First-principles data

DFT (PBEsol) run on B1 AlN, at 1.5 GPa finished: lattice constant a = 4.037 Å, density = 4.137 g/cm³, mean distance to the nearest neighbour = 2.019 Å, shortest distance from N to its first shell of neighbours = 2.019 Å, longest distance from N to its first shell of neighbours = 2.019 Å, change in volume = -0.558 %; vs measured: AlN (Fm-3m) at ambient pressure: a = 4.045 Å (powder); AlN (wurtzite, P63mc) at ambient pressure: density = 3.3 g/cm³ (298 K)
DFT (PBE) run on WC-type MoN (#187) finished: elastic Debye temperature = 661.1 K
DFT-LDA run on hexagonal Mo₂SeTe₃ (#187) finished: volume = 22.9 Å³ per atom
DFT (r2SCAN) run on cubic KCdF₃, at 3 GPa finished: volume = 16.2 Å³ per atom; vs measured: KCdF3 (Pnma) at ambient pressure: volume = 16.13 Å³/atom (diffraction)
PET-OMat-S (machine-learned potential) run on cubic CeLiBi (#216) finished: lowest optical phonon at the zone centre (negative if imaginary) = 106.8 cm⁻¹
DFT (PBEsol) run on trigonal InGaNSb (#156), ε_biax = +1% in the (0001) plane finished: calculated band gap = 0.00 eV
PBE+D3(BJ) run on Te-I, -2.25% (0001) biaxial strain, out-of-plane dimension fixed finished: mean distance to the nearest neighbour = 2.921 Å, shortest distance from Te to its first shell of neighbours = 2.921 Å, longest distance from Te to its first shell of neighbours = 2.921 Å
DFT (PBEsol) run on monoclinic HfMo₂O₈ (#15), ε_biax = +2% in the (001) plane finished: energy relative to the unstrained cell = 5.597 meV/atom, mean in-plane stress, positive in tension = 3.686 GPa
DFT (PBEsol) run on tetragonal EuPbTi₂O₆ (#123) (remark: doubtful) finished: density of states within about 0.2 eV of the Fermi level = 0.643 states/eV per atom, spin polarisation near the Fermi level = 70.21 %
rev-vdW-DF2 run on HfTaNbSe6 (P3m1) finished: volume = 22.6 Å³ per atom
r2SCAN+rVV10 run on ScTeCl, sheet, on the lattice of GaTeCl finished: electron affinity = 5.28 eV
DFT (PBEsol) run on rhombohedral InGa₃O₆ (#146), -0.75% strain applied along the [0001] axis finished: mean transverse strain = 0.182 %
DFT-LDA run on trigonal Sn₂PtS₅Se (#156), -1% strain applied along the [0001] axis finished: calculated smallest direct gap = 1.196 eV
DFT (PBE) run on rhombohedral Cs₆OCl₄ (#167), ε_biax = +2% in the (0001) plane finished: strain normal to the (0001) plane = -1.042 %
GFN1-xTB (tight binding) run on trigonal ZrSe₂ (#164), at 3 GPa (remark: doubtful: it relaxed to a cell whose proportions differ from the given one's by over 8%) finished: volume = 23.0 Å³ per atom
DFT (PBEsol) run on WMoO4, sheet finished: electron affinity = 5.38 eV